| formula | space group | case | method | remark | result | observed |
|---|---|---|---|---|---|---|
| Ba4Ge3O10 | I4/mmm | - | DFT-PBEsol | - | theoretical direct band gap 0.828 eV | - |
| YSO | P1 | - | hybrid DFT (HSE06) | - | electron effective mass 0.92 m_0 | - |
| Mn5Fe2Ni7 | P4/mmm | under biaxial strain of +3.6% in the (001) plane | SevenNet-l3i5 (machine-learned potential) | - | average volume per atom 12.3 Å³/atom | - |
| HfZrTi2N4 | R3m | - | PET-OMat-S (machine-learned potential) | - | frequency of the lowest Γ-point optical mode (negative values denote imaginary frequencies) 108.9 cm-1 | - |
| AuMg5Ga4 | R-3m | - | DFT (r2SCAN) | - | average volume per atom 19.1 Å³/atom | - |
| BeHgGe2P4 | I-4 | - | DFT (r2SCAN) | - | formation energy from the elements -0.13 eV atom⁻¹ | - |
| AgSbTe | Pnma | - | DFT (r2SCAN) | - | theoretical energy gap 0.00 eV | - |
| CaLi2Ga | Fm-3m | - | PET-OMAD-S (machine-learned potential) | - | Voigt–Reuss–Hill shear modulus 12.14 GPa; VRH Young's modulus 32.09 GPa; Poisson's ratio νH in the Hill approximation 0.322; polycrystalline longitudinal sound velocity 4.161 km/s; aggregate shear-wave velocity VS 2.131 km/s; elastic Debye temperature θD 265.4 K | - |
| Cs3Ag2Cl3IBr | I-4m2 | - | hybrid DFT (HSE06) | - | cell length a 5.365 angstrom; c 27.73 angstrom; theoretical density 3.859 g/cm³; ⟨dNN⟩ 3.016 angstrom | - |
| Ti3MoRh2 | P-3m1 | - | BEEF-vdW | - | mean density of states in a window of roughly ±0.4 eV centred on EF 0.583 states/eV per atom | - |
| MoMnFeAl | F-43m | - | vdW-DF-C09 | - | mean density of states in a window of roughly ±0.2 eV centred on EF 0.416 states/eV per atom; average vF 2.029 10⁵ m/s; Voigt–Reuss–Hill shear modulus 133.7 GPa; VRH Young's modulus 341.6 GPa; C11 420.6 GPa; C12 172.9 GPa | - |
| Cr2Pd2AgAu3 | Fmmm | - | DFT (r2SCAN) | - | polycrystalline longitudinal sound velocity 3.949 km/s; aggregate shear-wave velocity VS 1.889 km/s; elastic Debye temperature θD 250.1 K | - |
| hexagonal Mn3Ge | P63/mmc | -0.75% [0001] uniaxial strain | DFT (r2SCAN) | - | mean density of states in a window of roughly ±0.2 eV centred on EF 0.717 states/eV per atom; largest local magnetic moment (spin contribution) 3.505 μ_B; strain energy Es 0.390 meV atom⁻¹; applied uniaxial stress (σ > 0 for tension) -1.289 GPa | unstrained Mn3Ge (D0_19, P63/mmc): ordered moment = 2.4 μB (for Mn, 77 K, composition Mn3.4Ge) |
| BaPbMnO4 | I4mm | - | MS-PBEl | doubtful | electron effective mass 0.44 m_0 | - |
| Ru4PdGa5 | P4/mmm | - | hybrid DFT (HSE06) | - | frequency of the lowest Γ-point optical mode (negative values denote imaginary frequencies) 59.99 cm-1 | - |
| Rb2CaZn2S4 | C2/m | - | DFT-PBEsol | - | average volume per atom 24.3 Å³/atom | - |
| Ag2ReCl6 | Fm-3m | - | DFT-PBEsol | - | average volume per atom 22.5 Å³/atom | Ag2ReCl6 (R-3): volume = 23.19 Å³/atom (293 K, diffraction) |
| MgTiCdGa | Pmmm | under biaxial strain of -0.5% in the (010) plane | DFT-PBEsol | - | average volume per atom 17.3 Å³/atom | - |
| Ti3MoAl2 | Cmmm | cell parameters taken from Ti3MoGa2 | SevenNet-l3i5 (machine-learned potential) | - | Voigt–Reuss–Hill shear modulus 25.24 GPa; VRH Young's modulus 70.96 GPa; Poisson's ratio νH in the Hill approximation 0.406; polycrystalline longitudinal sound velocity 5.560 km/s; aggregate shear-wave velocity VS 2.216 km/s; elastic Debye temperature θD 297.9 K | - |
| MgAsP | C222 | +2.25% shear strain between [001] and [010] | DSH | - | theoretical direct band gap 1.803 eV; median optical excitation energy 4.876 eV | - |
| SrPtS2O | Cmcm | - | DFT-PBEsol | without LO-TO splitting | highest-frequency Γ mode without LO–TO splitting 544 cm-1 | - |
| WMo3S2Se6 | P3m1 | - | MACE-MPA-0 (machine-learned potential) | doubtful: it includes the strain energy of another functional's geometry | formation energy from the elements -0.67 eV atom⁻¹ | - |
| CdHgSeTe | R3m | - | DFT (r2SCAN) | - | theoretical density 6.676 g/cm³; ⟨dNN⟩ 2.707 angstrom; cell length a 4.510 angstrom; c 22.01 angstrom; mean distance between the mercury site and the 4 closest atoms 2.756 angstrom | - |
| Hf5TaAg2 | P-4m2 | -1.2% [001] uniaxial strain | hybrid DFT (HSE06) | - | theoretical energy gap 0.00 eV | - |
| CS2 | P42/mnm | - | r²SCAN+D3(BJ) | - | Voigt–Reuss–Hill shear modulus 2.07 GPa; VRH Young's modulus 5.49 GPa; C11 5.98 GPa; C12 4.80 GPa; C13 4.82 GPa | - |
| InSiO3 | P-31m | - | hybrid DFT (HSE06) | - | electron effective mass 0.35 m_0 | - |
| Mg2PbZnTe4 | Cm | - | vdW-DF-cx | doubtful: this method may have relaxed the cell to another structure than the given one | harmonic mean of the directional hole effective masses 0.565 m_0 | - |
| GeSiO4 | Cmmm | on the lattice of SnSiO4 | hybrid DFT (HSE06) | - | theoretical direct band gap 3.206 eV; Voigt–Reuss–Hill shear modulus 114.8 GPa; VRH Young's modulus 263.5 GPa; Poisson's ratio νH in the Hill approximation 0.147; polycrystalline longitudinal sound velocity 7.722 km/s; aggregate shear-wave velocity VS 4.966 km/s | - |
| InGaTe2 | P3m1 | - | DFT (LDA) | - | average volume per atom 31.7 Å³/atom | - |
| CuMo8 | I4/mmm | cell parameters taken from TiMo8 | DFT (r2SCAN) | - | mean density of states in a window of roughly ±0.2 eV centred on EF 0.753 states/eV per atom; Voigt–Reuss–Hill shear modulus 76.91 GPa; VRH Young's modulus 207.2 GPa; C11 320.6 GPa; C12 187.2 GPa; C13 154.5 GPa | - |
| Ba8Sn3GeP8 | P1 | under biaxial strain of -2.4% in the (001) plane | DFT (r2SCAN) | - | cell length a 7.489 angstrom; lattice constant b 8.553 angstrom; c 9.893 angstrom; theoretical density 4.818 g/cm³; ⟨dNN⟩ 2.721 angstrom; shortest bond length from P to its first coordination sphere 2.286 angstrom | - |
| Hf5Zn2Al | I4/mmm | on the lattice of Ti5Zn2Al | r²SCAN+SOC | - | mean density of states in a window of roughly ±0.2 eV centred on EF 0.688 states/eV per atom | - |